Computed values

BiAl(BO₃)₂ (P6₃/m, no. 176); HSE06; calculated band gap 5.40 eV
P2O3 (P-1); HSE06+D3; volume 13.8 Å³ per atom [lab value: P2O3 (P21/m): volume 16.60 Å³/atom (diffraction)]
Ti₃Tc₂Cd (P4/mmm, no. 123); r2SCAN; volume 16.1 Å³ per atom
Cd2Ta2O7 (Fd-3m); r²SCAN+U; shear modulus 94 GPa; Young's modulus 239 GPa
Pt₂Ga₃ (P3̄m1, no. 164); r2SCAN; energy of formation -0.60 eV per atom
V₂WSi(001) slab (P4₂/mmc, no. 131); r2SCAN (remark: on (001), next to V and W); energy of CH4's fragments side by side in r2SCAN -1.69 eV
BiAsO₄ (P2₁/c, no. 14); DD-RSH-CAM with spin-orbit coupling; calculated excess of the least direct gap over the band gap by DD-RSH-CAM 0.08 eV
La6IrGa2 (P-62m); r2SCAN; density 7.35 g/cm³; energy above competing phases 30 meV/atom; cohesive energy 4.58 eV/atom; states at Fermi level 0.71 per eV per atom
Ba₁₆LaCu₇TaTe₇O₄₈ (Cmmm, no. 65); r2SCAN (remark: the magnetic order is undecided); largest atomic moment 0.67 μB; magnetisation 0.01 T; lead of parallel spins over the best other order -16 meV per magnetic atom
In₃AlS₆ (R3, no. 146); r2SCAN; energy above competing phases 46 meV/atom
AlTa₃N₄(101̄1) slab (P6₃/mmc, no. 194); PBEsol; work function 4.14 eV
Li₆Rh₄Pt₈Ge₃Si₃ (P3̄m1, no. 164); r²SCAN+rVV10; energy of formation -0.48 eV per atom